Computed values

Q: What does PBEsol give for rhombohedral NbSrO₂ (R3̄m, No. 166)?
A: The volumetric mass density is 6.927 g/cm3, the average nearest-neighbor distance is 2.290 Å, the lattice parameter a is 3.232 Å, the unit-cell edge length c is 16.89 Å and the mean distance d_avg of the 6 nearest atoms from the Nb site is 2.239 Å.

Q: What does r²SCAN give for tetragonal Ru₂MnTa (P4/mmm, No. 123)?
A: The volumetric mass density is 12.39 g/cm3, the average nearest-neighbor distance is 2.672 Å, the lattice parameter a is 4.306 Å, the unit-cell edge length c is 3.166 Å and the mean distance d_avg of the 14 nearest atoms from the Ta site is 2.849 Å.

Task: estimate the r²SCAN result for tetragonal Hf₂Nb₂GeSi (P4mm, No. 99).
Answer: volumetric mass density 9.983 g/cm3, average nearest-neighbor distance 2.657 Å, lattice parameter a 3.790 Å, unit-cell edge length c 7.451 Å and mean distance d_avg of the 8 nearest atoms from the Hf site 2.742 Å

Q: What does r²SCAN give for CsRb3O4 (C2)?
A: The volumetric mass density is 4.072 g/cm3, the average nearest-neighbor distance is 2.168 Å, the lattice parameter a is 7.207 Å, the lattice parameter b is 7.415 Å, the unit-cell edge length c is 6.926 Å and the conventional-cell β is 92.65 degrees.

Task: estimate the r²SCAN result for Ga2Al4PNAs4 (Cm).
Answer: volumetric mass density 4.105 g/cm3, average nearest-neighbor distance 2.209 Å, lattice parameter a 6.631 Å, lattice parameter b 11.53 Å, unit-cell edge length c 6.625 Å and conventional-cell β 109.0 degrees

Measurements on ZrGeTe (P4/nmm) find a density of 7.66 g/cm³ (tetragonal, X-ray density) and a = 3.83, c = 8.6 Å (diffraction).
Q: What does PBEsol give for tetragonal ZrGeTe (P4/nmm, No. 129)?
A: The volumetric mass density is 7.655 g/cm3, the average nearest-neighbor distance is 2.840 Å, the lattice parameter a is 3.838 Å, the unit-cell edge length c is 8.583 Å and the mean distance d_avg of the 9 nearest atoms from the Zr site is 2.935 Å.

Task: estimate the r²SCAN result for Sc4Ru (I4/m).
Answer: volumetric mass density 4.307 g/cm3, average nearest-neighbor distance 2.748 Å, lattice parameter a 8.134 Å, unit-cell edge length c 3.273 Å and mean distance d_avg of the 12 nearest atoms from the Sc site 3.176 Å

Q: What does r²SCAN give for tetragonal Zn₂PdHf (P4/mmm, No. 123)?
A: The volumetric mass density is 10.63 g/cm3, the average nearest-neighbor distance is 2.736 Å, the lattice parameter a is 3.869 Å, the unit-cell edge length c is 4.337 Å and the mean distance d_avg of the 12 nearest atoms from the Zn site is 2.849 Å.

Task: estimate the r²SCAN result for MgCaGe2P4 (I-4).
Answer: volumetric mass density 3.028 g/cm3, average nearest-neighbor distance 2.409 Å, lattice parameter a 6.279 Å, unit-cell edge length c 9.279 Å and mean distance d_avg of the 4 nearest atoms from the Ca site 2.809 Å

Experiment gives PtMn3N (Pm-3m) a = 3.969 Å (295 K).
Task: estimate the r²SCAN result for PtMn₃N antiperovskite (remark: not the ground state).
Answer: volumetric mass density 9.873 g/cm3, average nearest-neighbor distance 2.153 Å, lattice parameter a 3.977 Å and mean distance d_avg of the 12 nearest atoms from the Pt site 2.812 Å

Task: estimate the r²SCAN result for tetragonal InMg₉Si₂ (P4/mmm, No. 123).
Answer: volumetric mass density 2.697 g/cm3, average nearest-neighbor distance 2.999 Å, lattice parameter a 4.294 Å, unit-cell edge length c 13.02 Å and mean distance d_avg of the 12 nearest atoms from the Si site 3.013 Å

Task: estimate the r²SCAN result for hexagonal Al₂Pd₄YCa (P6̄m2, No. 187).
Answer: volumetric mass density 6.621 g/cm3, average nearest-neighbor distance 2.691 Å, lattice parameter a 4.330 Å, unit-cell edge length c 9.400 Å and mean distance d_avg of the 8 nearest atoms from the Ca site 3.061 Å

Task: estimate the r²SCAN result for trigonal Ca₂SrAs₂ (P3̄m1, No. 164).
Answer: volumetric mass density 3.434 g/cm3, average nearest-neighbor distance 2.994 Å, lattice parameter a 4.818 Å, unit-cell edge length c 7.642 Å and mean distance d_avg of the 7 nearest atoms from the As site 3.120 Å

Q: What does r²SCAN give for monoclinic ZnMgSi₂As₄ (Pc, No. 7)?
A: The volumetric mass density is 4.110 g/cm3, the average nearest-neighbor distance is 2.392 Å, the lattice parameter a is 6.545 Å, the lattice parameter b is 6.811 Å, the unit-cell edge length c is 10.39 Å and the conventional-cell β is 129.0 degrees.

Task: estimate the r²SCAN result for trigonal Ta₃Hf₂N₄ (P3̄m1, No. 164).
Answer: volumetric mass density 14.74 g/cm3, average nearest-neighbor distance 2.210 Å, lattice parameter a 3.122 Å, unit-cell edge length c 12.75 Å and first-shell ⟨d⟩ at the Ta site 2.211 Å

Task: estimate the r²SCAN result for orthorhombic NiCoAu₂Ca₂P₄ (C222, No. 21).
Answer: volumetric mass density 7.202 g/cm3, average nearest-neighbor distance 2.491 Å, lattice parameter a 5.759 Å, lattice parameter b 9.848 Å, unit-cell edge length c 5.818 Å and mean distance d_avg of the 4 nearest atoms from the Au site 2.449 Å

Q: What does HSE06 give for monoclinic Hf₂Sc₂O₇ (C2/m, No. 12)?
A: The volumetric mass density is 5.800 g/cm3, the average nearest-neighbor distance is 1.975 Å, the lattice parameter a is 6.634 Å, the lattice parameter b is 8.994 Å, the unit-cell edge length c is 5.457 Å and the conventional-cell β is 100.6 degrees.

Task: estimate the r²SCAN result for tetragonal Al₂PdHf (P4/mmm, No. 123).
Answer: volumetric mass density 8.530 g/cm3, average nearest-neighbor distance 2.850 Å, lattice parameter a 4.061 Å, unit-cell edge length c 4.000 Å and mean distance d_avg of the 12 nearest atoms from the Al site 2.857 Å

Task: estimate the r²SCAN result for monoclinic YNaAs₂O₇ (C2, No. 5).
Answer: volumetric mass density 3.917 g/cm3, average nearest-neighbor distance 1.785 Å, lattice parameter a 7.123 Å, lattice parameter b 9.165 Å, unit-cell edge length c 4.966 Å and conventional-cell β 102.1 degrees

Q: What does r2SCAN+rVV10 give for cubic SiTe (F4̄3m, No. 216)?
A: The volumetric mass density is 3.781 g/cm3, the average nearest-neighbor distance is 2.811 Å, the lattice parameter a is 6.491 Å and the d_min(Si–any atom) is 2.811 Å.

Q: What does r²SCAN give for orthorhombic SnSi₃O₈ (Pmmm, No. 47)?
A: The volumetric mass density is 5.151 g/cm3, the average nearest-neighbor distance is 1.799 Å, the lattice parameter a is 2.803 Å, the lattice parameter b is 6.140 Å, the unit-cell edge length c is 6.200 Å and the mean distance d_avg of the 6 nearest atoms from the Sn site is 1.972 Å.

Task: estimate the r²SCAN result for hexagonal In₃RhZr₃Ge₂ (P6̄2m, No. 189).
Answer: volumetric mass density 8.183 g/cm3, average nearest-neighbor distance 2.767 Å, lattice parameter a 7.155 Å, unit-cell edge length c 3.966 Å and mean distance d_avg of the 12 nearest atoms from the In site 3.018 Å

Q: What does r²SCAN give for tetragonal BiCa₂K₂As (P4mm, No. 99)?
A: The volumetric mass density is 3.308 g/cm3, the average nearest-neighbor distance is 3.178 Å, the As–neighbour distance averaged over the 5 closest atoms is 3.083 Å and the Bi–neighbour distance averaged over the 5 closest atoms is 3.237 Å.

Task: estimate the r2SCAN+D3(BJ) result for tetragonal BiAuOSe (P4/nmm, No. 129).
Answer: volumetric mass density 11.14 g/cm3, average nearest-neighbor distance 2.566 Å, lattice parameter a 3.937 Å, unit-cell edge length c 9.637 Å and mean distance d_avg of the 8 nearest atoms from the Au site 2.798 Å

Task: estimate the r²SCAN result for hexagonal AgCuLa₂Ge₂ (P6̄m2, No. 187).
Answer: volumetric mass density 7.100 g/cm3, average nearest-neighbor distance 2.790 Å, lattice parameter a 4.434 Å, unit-cell edge length c 8.165 Å and mean distance d_avg of the 3 nearest atoms from the Cu site 2.560 Å

Task: estimate the r²SCAN result for SrCa2CuN (P4/mmm).
Answer: volumetric mass density 3.363 g/cm3, average nearest-neighbor distance 2.644 Å, lattice parameter a 4.799 Å, unit-cell edge length c 5.260 Å and mean distance d_avg of the 12 nearest atoms from the Cu site 3.504 Å

Measurements on KC (I41/acd) find a density of 1.62 g/cm³ (X-ray).
Task: estimate the r²SCAN result for hexagonal KC (P6̄2m, No. 189).
Answer: volumetric mass density 1.786 g/cm3, average nearest-neighbor distance 2.153 Å, lattice parameter a 7.701 Å, unit-cell edge length c 5.550 Å and mean distance d_avg of the 6 nearest atoms from the K site 3.062 Å

Task: estimate the r²SCAN result for orthorhombic TiTaC₂ (Pmmn, No. 59).
Answer: volumetric mass density 9.856 g/cm3, average nearest-neighbor distance 2.185 Å, lattice parameter a 3.113 Å, lattice parameter b 4.405 Å, unit-cell edge length c 6.213 Å and mean distance d_avg of the 6 nearest atoms from the Ta site 2.208 Å

Q: What does r²SCAN give for cubic GaCu₇ (Fm3̄m, No. 225)?
A: The volumetric mass density is 9.051 g/cm3, the average nearest-neighbor distance is 2.555 Å, the lattice parameter a is 7.228 Å and the mean distance d_avg of the 12 nearest atoms from the Ga site is 2.555 Å.

As measured, SiO2 (P3221) has a density of 2.65 g/cm³ (β-quartz (low-temperature, trigonal), 298 K) and a = 4.91, c = 5.4 Å (α-quartz).
Task: estimate the r²SCAN result for α-quartz SiO₂.
Answer: volumetric mass density 2.637 g/cm3, average nearest-neighbor distance 1.612 Å, lattice parameter a 4.920 Å, unit-cell edge length c 5.415 Å and d_min(Si–any atom) 1.612 Å

Task: estimate the r²SCAN result for trigonal Cd₅MgS₃Se₃ (P3m1, No. 156).
Answer: volumetric mass density 4.775 g/cm3, average nearest-neighbor distance 2.562 Å, lattice parameter a 4.225 Å, unit-cell edge length c 20.68 Å and mean distance d_avg of the 4 nearest atoms from the Cd site 2.599 Å

Task: estimate the r²SCAN result for L21 Rh₂MnSb.
Answer: volumetric mass density 10.25 g/cm3, average nearest-neighbor distance 2.720 Å, lattice parameter a 6.281 Å and mean distance d_avg of the 8 nearest atoms from the Rh site 2.720 Å